## KLiGeF6 [P312]
B3LYP+SOC results
calculated band gap: 8.98 eV

## Bi₂GeO₅ [Cmc2₁], +1.5% biaxial strain in the (100) plane, other dimensions held
PBEsol results
calculated smallest direct gap: 2.425 eV
expt.: Bi2GeO5 (orthorhombic, Cmc21): optical gap = 3.35 eV (powder, nanostructure, from absorption edge near 370 nm, nanosheet microflowers, UV-vis diffuse reflectance)

## AgLa [Pm3̄m]
PBEsol results
elastic constant C44: 23.79 GPa
Poisson's ratio (Hill average): 0.383
longitudinal speed of sound in a polycrystal: 3.144 km/s
transverse speed of sound in a polycrystal: 1.369 km/s
elastic Debye temperature: 154.6 K
expt.: C44 = 20.9 GPa (270 K, elastic constant measurement), Debye temperature = 125 K (cubic, calorimetric)

## magnesium hexafluorostannate (MgSnF₆) [R3̄]
r2SCAN results
volume: 11.4 Å³/atom

## ScInW₂O₈ [P3̄m1], at 4 GPa
CAM-B3LYP results
calculated band gap: 6.60 eV

## Hf₃Nb₅Ru₄ [I4/mmm], -2% uniaxial strain along [001]
HSE06 results
calculated band gap: 0.00 eV

## Ag3CuCl4 [I-42m], +3.6% biaxial strain in the (100) plane
PBEsol+U results
calculated band gap: 1.01 eV

## Sr₄As₂O [I4mm]
PBEsol+D3 results
volume: 26.2 Å³/atom